Calculated properties

HgGeTe2, sheet / PBEsol / mean NN distance: 2.700 Å / thickness between the outermost atoms: 4.979 Å / a-axis length: 4.334 Å / average nearest-neighbor distance at the 3-coordinate Te site: 2.765 Å
ScInGa₂O₆ (scandium indium gallium oxide) [R3, no. 146], (0001)-plane biaxial strain: +1% / PBE / CBM effective mass: 0.27 m_e
W₃MoS₄Te₄ [Pm, no. 6], +2% strain applied along the [010] axis / PBE+D3(BJ) / mean atomic volume: 21.5 A^3/atom
LuBi₂FeO₆ (lutetium bismuth iron oxide) [R3, no. 146] / rSCAN / largest single-site spin moment (m_max): 4.094 Bohr magnetons
ordered In₀.₅Al₁.₅O₃ [R3, no. 146], (0001)-plane biaxial strain: +2% / revTPSS / mean atomic volume: 9.8 A^3/atom
WSSe, two-dimensional crystal, isotropic in-plane strain of +1.6% / LAK / harmonic average of the effective mass of holes over crystal directions: 1.796 m_e / E_strain: 7.915 meV/atom / average in-plane stress (tensile positive): 2.525 N/m
BaSrPb₂O₆ (barium strontium lead oxide) [Pmma, no. 51], Pmma configuration, 67% heteroatomic pairs / MACE-MPA-0 (machine-learned potential) / formation energy per atom: -1.86 eV/atom
HfCoNiSi₂ (hafnium cobalt nickel silicide) [I4̄m2, no. 119], +1% strain along [110], no Poisson relaxation / PBEsol / magnetic moment: 0.11 μB per atom
ordered Hf₀.₅Zr₀.₅N [P4/mmm, no. 123], (001)-plane biaxial strain: +3% / MS2 / mean atomic volume: 12.2 A^3/atom
AuC₆ (gold carbide) [P6/mmm, no. 191], under 9 GPa pressure / PBEsol / a-axis length: 4.238 Å / unit cell dimension c: 4.695 Å / density ρ: 6.117 g/cc / mean NN distance: 1.593 Å / shortest C–X distance (X in the first shell): 1.402 Å / longest center-to-vertex distance in the C coordination polyhedron: 1.418 Å
NbP [I41md] / PBEsol / isotropic shear modulus μ (Hill approximation): 110.6 GPa / E_Hill: 280.8 GPa / c11: 346.6 GPa / c12: 169.4 GPa / c13: 137.3 GPa / c33: 268.8 GPa [measured: C11 = 350 GPa (tetragonal non-centrosymmetric, single crystal, 77 K, ultrasound pulse-echo), C33 = 280 GPa (tetragonal, 1.8 K, ultrasound pulse-echo with density)]
ordered PbS₀.₅Se₀.₅ [R3̄m, no. 166], -1.5% strain applied along the [11̄00] axis / LDA / E_strain: 1.194 meV/atom / longitudinal stress in uniaxial tension (+) or compression (−): -0.919 GPa